Calculated properties

compound & symmetry & functional & remark & result & experiment \\
\hline
ZnTaO3 & #2 & HSE06 & - & calculated minimum vertical gap between the valence and conduction bands 2.95 eV; calculated Eg^SOC 2.67 eV & - \\
Ni6NbMo2SbO17 & R3 & r²SCAN+U+rVV10 & - & calculated minimum vertical gap between the valence and conduction bands 2.22 eV; calculated Eg^SOC 2.20 eV & - \\
vaterite-type SmBO3 & #15 & HSE06 & 4f levels left out & calculated minimum vertical gap between the valence and conduction bands 6.83 eV; calculated Eg^SOC 6.80 eV & - \\
TlSe-type TlInS2 & - & HSE06 & - & calculated minimum vertical gap between the valence and conduction bands 1.49 eV; calculated Eg^SOC 1.28 eV & TlInS2 (layered, C2/c): smallest direct gap = 2.58 eV (10 K, absorption and reflection spectroscopy); TlInS2 (monoclinic layered, C2/c): band gap = 2.23 eV (300 K, optical measurements) \\
Ga3Al4SbAs6 & Imm2 & HSE06 & - & calculated minimum vertical gap between the valence and conduction bands 1.38 eV; calculated Eg^SOC 1.34 eV; theoretical density 4.44 g/cm3; energy relative to competing phases 15 meV/atom & - \\
KNaBiS2 & #2 & HSE06 & - & calculated minimum vertical gap between the valence and conduction bands 1.99 eV & - \\
InSb3S6 & #36 & HSE06 & - & calculated minimum vertical gap between the valence and conduction bands 2.03 eV; calculated Eg^SOC 1.91 eV & - \\
As2Se3 & #33 & HSE06 & - & calculated minimum vertical gap between the valence and conduction bands 2.45 eV; calculated Eg^SOC 2.20 eV & As2Se3 (amorphous): optical gap = 1.76 eV (300 K, liquid quenched); As2Se3 (phase not stated): smallest direct gap = 2.2 eV (single crystal, optical absorption and photoconduction) \\
Sb7O6F3 & #160 & r²SCAN+rVV10 & - & calculated minimum vertical gap between the valence and conduction bands 2.40 eV & - \\
EuTcO3 & #62 & HSE06 & - & calculated minimum vertical gap between the valence and conduction bands 1.21 eV; theoretical density 8.07 g/cm3; energy relative to competing phases 34 meV/atom & - \\
Pr3AsO6 & #36 & HSE06 & 4f levels left out & calculated minimum vertical gap between the valence and conduction bands 4.28 eV; calculated Eg^SOC 4.20 eV & - \\
NiGeO3 & #148 & HSE06 & - & calculated minimum vertical gap between the valence and conduction bands 4.85 eV & - \\
Ga2Mo3O12 & Pbcn & HSE06 & - & calculated minimum vertical gap between the valence and conduction bands 5.35 eV; calculated Eg^SOC 5.28 eV & - \\
MgGaGeN3 & #156 & HSE06 & - & calculated minimum vertical gap between the valence and conduction bands 2.82 eV; calculated Eg^SOC 2.82 eV & - \\
Sn(SO4)F2 & P4/n & HSE06 & - & calculated minimum vertical gap between the valence and conduction bands 6.63 eV; calculated Eg^SOC 6.54 eV & - \\
SnSi5 & #12 & HSE06 & - & calculated minimum vertical gap between the valence and conduction bands 1.14 eV; calculated Eg^SOC 0.88 eV & - \\
GeSbTe2I & P321 & HSE06 & - & calculated minimum vertical gap between the valence and conduction bands 1.09 eV & - \\
vaterite LuBO3 & C2/c & HSE06 & - & calculated minimum vertical gap between the valence and conduction bands 7.46 eV; theoretical density 7.41 g/cm3; energy relative to competing phases -56 meV/atom & LuBO3 (phase not stated): density = 6.9 g/cm³ \\
Ca2ScSbN4 & #91 & r²SCAN+rVV10 & - & calculated minimum vertical gap between the valence and conduction bands 1.50 eV & - \\
In(SeH)Se & #9 & HSE06 & - & calculated minimum vertical gap between the valence and conduction bands 2.17 eV; calculated Eg^SOC 2.12 eV & - \\
Li3NbSe4 & #33 & HSE06 & - & calculated minimum vertical gap between the valence and conduction bands 2.74 eV; calculated Eg^SOC 2.59 eV & - \\
Fe2Mo3O12 & #2 & r²SCAN+U+rVV10 & - & calculated minimum vertical gap between the valence and conduction bands 2.73 eV & - \\
Cd4(OH)ICl2F4 & R-3m & HSE06+D3 & - & calculated minimum vertical gap between the valence and conduction bands 2.39 eV; calculated Eg^SOC 2.20 eV; theoretical density 5.45 g/cm3; energy relative to competing phases 51 meV/atom & - \\
Li8Sr8Mg2Ga8Al13SiN31 & P1 & HSE06 & - & calculated minimum vertical gap between the valence and conduction bands 3.29 eV; calculated Eg^SOC 3.29 eV & - \\
KGaH3 & #14 & HSE06 & - & calculated minimum vertical gap between the valence and conduction bands 4.62 eV & - \\
HfSnO3 & #148 & HSE06 & - & calculated minimum vertical gap between the valence and conduction bands 4.52 eV; calculated Eg^SOC 3.63 eV; theoretical density 5.88 g/cm3; energy relative to competing phases 102 meV/atom & - \\
Ho2MgGeO6 & #29 & HSE06 & 4f levels left out & calculated minimum vertical gap between the valence and conduction bands 4.96 eV & - \\
LaCuTeSe & P21/c & HSE06 & - & calculated minimum vertical gap between the valence and conduction bands 1.02 eV; calculated Eg^SOC 0.81 eV & - \\
BeSi4O9 & #37 & PBE0 & - & calculated minimum vertical gap between the valence and conduction bands 8.53 eV; theoretical density 2.49 g/cm3; energy relative to competing phases 36 meV/atom & - \\
LiAlSiO4 & #7 & HSE06 & - & calculated minimum vertical gap between the valence and conduction bands 7.18 eV & - \\
Ta3O6N & Cm & HSE06 & - & calculated minimum vertical gap between the valence and conduction bands 3.75 eV; calculated Eg^SOC 3.37 eV; theoretical density 7.92 g/cm3; energy relative to competing phases -5 meV/atom & - \\
BaLu2S4 & #62 & HSE06 & - & calculated minimum vertical gap between the valence and conduction bands 2.59 eV; calculated Eg^SOC 2.56 eV & - \\